Simulation summary

Q: What does r²SCAN give for La5Sn3Br (P63/mcm, no. 193)?
A: The Sn local moment is -0.07 μB.

Q: What does r2SCAN+U give for Tl2SrNpF8 (Pmmm, no. 47)?
A: The Np local moment is 2.61 μB.

Q: What does r²SCAN give for Cs2ReO2F4 (C2/m)?
A: The Re local moment is 0.43 μB, the O local moment is -0.04 μB and the F local moment is 0.05 μB.

Q: What does r2SCAN+U give for CaAgCu2F8 (I-4, no. 82)?
A: The Ag local moment is 0.60 μB.

Q: What does r²SCAN give for MnCo2Pt8 (C2/m, no. 12)?
A: The Mn local moment is 4.06 μB and the Co local moment is 2.28 μB.

Task: estimate the r²SCAN result for Co5Si (C2/m).
Answer: Si local moment -0.05 μB

Q: What does r²SCAN give for MnCu3 (I4/mmm, no. 139)?
A: The Mn local moment is 3.87 μB.

Q: What does r²SCAN give for Rb2LaHgF8 (P-1, no. 2)?
A: The Hg local moment is 0.32 μB.

Q: What does r²SCAN give for MnPd5Sb (P4/mmm)?
A: The Mn local moment is 4.25 μB.

Q: What does r2SCAN+U+rVV10 give for TlCuFeBr5 (C2/c, no. 15)?
A: The Cu local moment is 0.44 μB and the Fe local moment is 3.61 μB.

Task: estimate the r²SCAN result for Na3GaNp3S8 (R-3m, no. 166).
Answer: Ga local moment 0.04 μB and Np local moment 3.42 μB

Task: estimate the r²SCAN result for ZrFeCo4 (F-43m, no. 216).
Answer: Zr local moment -0.41 μB, Fe local moment 3.13 μB and Co local moment 1.71 μB

Q: What does r2SCAN+U give for Ni2Mn3Cr(PO4)6 (P1, no. 1)?
A: The Cr local moment is -2.38 μB.

Q: What does r²SCAN give for Y2Pt2Al3 (C2/m, no. 12)?
A: The Y local moment is 0.05 μB and the Pt local moment is 0.05 μB.

Q: What does r2SCAN+rVV10 give for orthorhombic technetium hexafluoride?
A: The Tc local moment is 0.52 μB.

Q: What does r²SCAN give for KYb(SO4)2 (P-1, no. 2)?
A: The Yb local moment is 0.92 μB.

Task: estimate the r²SCAN result for TiMnCu4In2 (P4/mmm, no. 123).
Answer: Ti local moment 0.23 μB and Mn local moment 4.01 μB

Q: What does r²SCAN give for Li2MnNpO6 (R3, no. 146)?
A: The Mn local moment is 2.48 μB and the Np local moment is 1.08 μB.

Task: estimate the r2SCAN+U+rVV10 result for Fr3CoCl5 (I4/mcm, no. 140).
Answer: Co local moment 2.57 μB

Task: estimate the r²SCAN result for Na2MnScSe4 (P2/m, no. 10).
Answer: Mn local moment 4.01 μB

Task: estimate the r2SCAN+U result for Na2MgMn2O6 (C2/m, no. 12).
Answer: Mn local moment 2.67 μB

Q: What does r2SCAN+U give for KPb2UCl8 (P2/m, no. 10)?
A: The U local moment is 2.72 μB.

Task: estimate the r²SCAN result for La10Ga3Te3 (P-62m, no. 189).
Answer: Ga local moment -0.05 μB

Q: What does r2SCAN+rVV10 give for EuGdAuTe3 (P21/m)?
A: The Eu local moment is 6.87 μB and the Gd local moment is 7.04 μB.

Q: What does r²SCAN give for Zr6MnAu2 (P-62m)?
A: The Mn local moment is 2.07 μB.

Task: estimate the r²SCAN result for PaPuP2 (R-3m).
Answer: Pa local moment -0.18 μB, Pu local moment 4.72 μB and P local moment -0.05 μB

Q: What does r2SCAN+U+rVV10 give for CsGeVI6 (C2, no. 5)?
A: The V local moment is 2.05 μB.

Q: What does r²SCAN give for FeNi (C2/m)?
A: The Fe local moment is 2.88 μB and the Ni local moment is 0.78 μB.
Experiment gives Fe0.5Ni0.5 (alloy, Fm-3m) an ordered moment of 2.6 μB (for Fe, neutron diffraction and magnetometry). Experiment gives FeNi (alloy, Fm-3m) an ordered moment of 0.6 μB (for Ni, neutron diffuse scattering).

Task: estimate the r²SCAN result for V3FePt6 (P21/m, no. 11).
Answer: Fe local moment -3.22 μB

Task: estimate the r²SCAN result for Sc14ZrAl (Amm2, no. 38).
Answer: Zr local moment 0.12 μB

Task: estimate the r2SCAN+U result for BaZnVF7 (P21/c, no. 14).
Answer: V local moment 1.50 μB

Task: estimate the r²SCAN result for HfZrCoCu (F-43m, no. 216).
Answer: Hf local moment -0.24 μB, Zr local moment -0.28 μB, Co local moment 1.53 μB and Cu local moment -0.07 μB